Computed values

crystal & symmetry & system & functional & remark & result & observed \\
\hline
rock-salt PbTe & Fm$\bar{3}$m & substitutional Gd impurity at the Pb site, site fraction 1/16 & DFT (PBEsol) & doubtful & total magnetization of the cell 7 μ_B; maximum spin magnetic moment on a single atom 6.847 μ_B & - \\
AgCd$_2$AlS$_4$ (100) & I$\bar{4}$2m & 8.6 Å thin film & HSE06 hybrid DFT & - & surface energy γ 0.64 J/m2 & - \\
NbVFe$_2$ (110) & P4/mmm & 5.9 Å thin film & DFT (PBEsol) & doubtful & work function φ 4.51 eV & - \\
BaIn$_4$Sb$_2$ & C2/m & neutral In-site vacancy (6-fold site), 28 atoms per supercell, pure elements as reference & BEEF-vdW & doubtful: it includes the strain energy of another functional's geometry & defect formation enthalpy ΔH$_f$ -0.14 eV & - \\
Fe6CoPt & P4/mmm & - & SCAN & - & electronic DOS in a window of about ±0.4 eV centered on the Fermi energy 0.486 states/eV per atom; spin polarization near the Fermi level -45.04 %; maximum spin magnetic moment on a single atom 2.962 μ_B & - \\
LiWF$_6$ & Fm$\bar{3}$m & substitutional Cl impurity at the F site, site fraction 1/24 & SOGGA & - & electronic DOS in a window of about ±0.4 eV centered on the Fermi energy 0.972 states/eV per atom & - \\
La2PAs & P4/mmm & (110) surface, 9.1 Å film & HSE06 hybrid DFT & - & calculated band gap 0.22 eV & - \\
Sr$_3$Zn$_8$Ga$_3$ & C2/m & neutral Zn-site vacancy (6-fold site), simulation box of 28 atoms & DFT (PBEsol) & - & electronic DOS in a window of about ±0.4 eV centered on the Fermi energy 0.427 states/eV per atom & - \\
MnPdTe$_4$ (010) & C2/m & 6.0 Å thin film & HLE17 & - & magnetic moment 0.68 μB/atom & - \\
Mg$_2$HfPb & P4/mmm & - & r2SCAN meta-GGA & - & length of lattice vector a 4.395 Å; length of lattice vector c 4.497 Å; calculated density 8.303 g cm⁻³; average nearest-neighbour interatomic distance 3.107 Å; average distance between Hf and its 12 nearest neighbours 3.132 Å & - \\
1T-PtSe2 & P-3m1 & - & HSE06+D3(BJ) & - & electronic DOS in a window of about ±0.4 eV centered on the Fermi energy 0.133 states/eV per atom & - \\
BaPd2Ag4 & I4/mmm & (100) surface, 10.5 Å film & r2SCAN meta-GGA & - & work function φ 3.55 eV & - \\
MgV2O4 & I41/amd & - & r2SCAN+D3(BJ)-ATM & - & maximum spin magnetic moment on a single atom 1.553 μ_B & ordered moment = 0.7 μB (for V, neutron diffraction) \\
RhIn$_2$ (111) & Fm$\bar{3}$m & 7.2 Å thin film & r2SCAN meta-GGA & - & electronic DOS in a window of about ±0.2 eV centered on the Fermi energy 0.610 states/eV per atom & - \\
Y$_6$C$_2$NTe$_3$ (010) & C2/m & 11.3 Å thin film & r2SCAN+SOC & doubtful: it includes the strain energy of another functional's geometry & surface energy γ 1.20 J/m2 & - \\
Sn$_3$Ge$_7$Si$_6$ & R3m & neutral Ge self-interstitial, simulation box of 48 atoms & DFT (PBEsol) & - & calculated ε(lowest unoccupied) − ε(highest occupied) 0.000 eV & - \\